TlScSe$_2$ (No. 166) by HSE06 => computed band gap 1.02 eV
Ru2Se3Br (R-3) by r²SCAN => total magnetic moment per atom 0.00 Bohr magnetons per atom
monoclinic zinc tungsten oxide by GGA-PBE => heat of formation -1.93 eV atom⁻¹; vs experiment: formation enthalpy -294.6 kcal/mol (sanmartinite, 298 K)
LaAl$_2$Ge$_2$ (No. 166) by GGA-PBE => computed band gap 0.00 eV; vs experiment: LaAl2Ge2 (P-3m1): band gap 0 eV (a metal, no gap)
MnCu2Zn (P4/mmm) by r²SCAN => average volume per atom 12.9 A^3/atom
TlI$_3$ (thallous triiodide) (No. 62) by HSE06 => computed minimum vertical gap between the valence and conduction bands 2.30 eV
CrS (chromous sulfide) (No. 129) by r²SCAN => highest magnetic moment on any atom 3.20 μB, μ_0M_s 0.00 T, energy of the lowest non-ferromagnetic order relative to the ferromagnetic state -204.2 meV per magnetic atom; vs experiment: CrS (C2/c): ordered moment 3.4 μB (for Cr, 77 K)
Ba$_2$MgP$_2$ (No. 36) by LAK => heat of formation -1.14 eV atom⁻¹
Sr3CaB8O16 (P1) by r²SCAN => heat of formation -2.92 eV atom⁻¹
PrOI (praseodymium oxide iodide) (No. 129) by HSE06 (remark: 4f levels left out) => computed minimum vertical gap between the valence and conduction bands 4.71 eV
Cu(OH)F (copper(II) hydroxyfluoride) (No. 7) by r²SCAN => density 4.59 g/cm3, cohesive energy of the solid 3.77 eV atom⁻¹
Li$_3$TlSnSe$_4$ (No. 215) by r²SCAN => heat of formation -0.90 eV atom⁻¹
CeCuGa (No. 62) by r²SCAN => highest magnetic moment on any atom 0.88 μB, μ_0M_s 0.00 T, abs(P(E$_F$)) 0.0 %, energy of the lowest non-ferromagnetic order relative to the ferromagnetic state 0.0 meV per magnetic atom
Cs$_2$ScInBr$_6$ (No. 225) by HSE06 => computed minimum vertical gap between the valence and conduction bands 3.20 eV
LaFe3 (P63/mmc) by GGA-PBE => total magnetic moment per atom 1.26 Bohr magnetons per atom
KNi$_2$O$_4$ (No. 166) by r2SCAN+rVV10 => heat of formation -1.28 eV atom⁻¹
Yb$_2$NiGa (No. 38) by r2SCAN+U => ΔE(2+ → 3+) 0.16 eV per ion, volumetric shrinkage −ΔV/V on valence change from 2+ to 3+ 12.2 %
BiCuF$_6$ (No. 148) by r²SCAN => average volume per atom 14.3 A^3/atom
Mn$_7$O$_6$F$_2$ (No. 10) by r2SCAN+U => computed band gap 0.58 eV
YHfTaO6 (C2/c) by r²SCAN => average volume per atom 12.6 A^3/atom
Cs$_2$CuInCl$_6$ (No. 139) by HSE06 => computed band gap 1.32 eV
BaMg$_2$Bi$_2$ (No. 164) by r²SCAN => density 5.86 g/cm3; vs experiment: density 5.95 g/cm³ (Al2CaSi2 type, X-ray density)
Cs2PtS2 (Immm) by DD-r2SCANH with spin-orbit coupling => E$_g$^dir − E$_g$ (DD-r2SCANH) 0.37 eV
Rb$_2$MnI$_4$ (No. 11) by r2SCAN+rVV10 => computed band gap 3.21 eV
PbF$_3$ (No. 132) by r²SCAN => total magnetic moment per atom 0.00 Bohr magnetons per atom
ZnBeGe2N4 (P-4m2) by r2SCANh => computed band gap 3.27 eV
Li$_2$AlCrO$_4$ (No. 7) by r2SCAN+U => density 3.83 g/cm3, E$_{compound}$ − E$_{competing}$ phases 42 meV/atom
TiNb$_2$MoC$_4$ (No. 156) by r²SCAN => heat of formation -0.59 eV atom⁻¹
K$_2$Nb$_2$F$_{11}$ (No. 139) by r²SCAN => average volume per atom 17.8 A^3/atom
BaPb$_2$Cl$_6$ (No. 62) by HSEsol => heat of formation -1.75 eV atom⁻¹
VPd2 (Immm), no spin by r²SCAN => bulk modulus B 214 GPa
Li$_2$Mo$_3$Se$_4$ (No. 148) by r²SCAN => first-step mass loss due to Se release 38.4 %